lanthanum aluminium oxide (I4/mcm) by DFT-PBE -> cell volume per atom 11 Å³/atom; vs lab value: LaAlO3 (Pm-3m): volume 11.08 Å³/atom (diffraction)